{"formula": "SrZn2N2", "sg": "P2/m, monoclinic", "case": "(110)-oriented surface, film thickness 5.1 Å", "xc": "r²SCAN+D3(BJ)", "remark": "doubtful: it includes the strain energy of another functional's geometry", "surface energy [J/m²]": 0.38}
{"formula": "chalcopyrite CuGaSe2", "sg": "I-42d", "case": "(110) surface, 4.0 Å film", "xc": "DFT-LDA", "remark": "doubtful: it includes the strain energy of another functional's geometry", "surface energy [J/m²]": 0.51}
{"formula": "ZrSn2PtSe8", "sg": "P2/m", "xc": "r²SCAN+D3(BJ)", "calculated smallest direct gap [eV]": 0.630}
{"formula": "ScIn2N3", "sg": "Cmc21", "case": "(100) surface, 10.7 Å film", "xc": "DFT (PBE)", "ionization potential [eV]": 5.40}
{"formula": "stishovite (SiO2)", "sg": "P42/mnm, tetragonal", "case": "(001)-oriented surface, film thickness 5.4 Å", "xc": "DFT (PBEsol)", "calculated band gap [eV]": 4.28, "lab value": "bulk SiO2 (P42/mnm): optical gap 8.75 eV (single crystal, 290 K, optical absorption threshold)"}
{"formula": "InAlPSb", "sg": "R3m, rhombohedral", "case": "Te-on-Sb substitution (Te_Sb), 1 of 7 replaced", "xc": "DFT (PBE)", "substitution energy [eV]": -0.14}
{"formula": "rutile TiO2", "sg": "P42/mnm, tetragonal", "xc": "SevenNet-0 (machine-learned potential)", "energy of formation [eV per atom]": -3.06, "lab value": "formation enthalpy -218 kcal/mol (rutile, 298 K)"}
{"formula": "MnZnTe2", "sg": "R3m, rhombohedral", "case": "neutral Te on the Mn site (Te_Mn), 28-atom supercell", "xc": "DFT-LDA", "remark": "not the ground state", "net spin moment of the cell [μB]": 28, "largest spin moment on one atom [μB]": 4.522}
{"formula": "rutile HfO2", "case": "(100)-oriented surface, film thickness 4.8 Å", "xc": "HSE06@PBE", "ionization potential [eV]": 8.88}
{"formula": "CoNiB", "sg": "Fmmm, orthorhombic", "case": "(110)-oriented surface, film thickness 3.6 Å", "xc": "DFT (PBE)", "mean distance to the nearest neighbour [Å]": 1.944, "distance between the film's outermost nuclei [Å]": 2.543, "shortest distance between two atoms [Å]": 1.841}
{"formula": "CoPd", "sg": "Pmmn, orthorhombic", "case": "(100)-oriented surface, film thickness 6.6 Å", "xc": "DFT (r2SCAN)", "remark": "doubtful: it includes the strain energy of another functional's geometry", "surface energy [J/m²]": 1.79}
{"formula": "MgHgB4C4", "sg": "P2/m, monoclinic", "case": "neutral B vacancy (V_B) (site 2 of 2), 40-atom supercell", "xc": "DFT (PBE)", "mean outward shift of the defect site's first shell of neighbours [Å]": 0.178, "largest shift of a host atom [Å]": 1.621}
{"formula": "Fe6As2P", "sg": "P-6, hexagonal", "xc": "PET-OMat-S (machine-learned potential)", "energy of formation [eV per atom]": -0.17}
{"formula": "luzonite-type InGa3As4", "case": "neutral As interstitial (As_i), 32-atom cell, μi = μi(pure element)", "xc": "DFT (r2SCAN)", "defect formation energy [eV]": 3.25}
{"formula": "alpha-quartz GeO2", "sg": "P3221", "case": "(0001) surface, 5.8 Å film", "xc": "DFT (PBEsol)", "remark": "doubtful: it includes the strain energy of another functional's geometry", "surface energy [J/m²]": 1.67}
{"formula": "Mg2Y4GeSb3", "sg": "Amm2, orthorhombic", "xc": "DFT (PBEsol)", "density of states within about 0.4 eV of the Fermi level [states/eV per atom]": 0.372, "energy of mixing from MgY2Ge2 and MgY2Sb2 in the P4/mbm structure [meV/atom]": 37.89}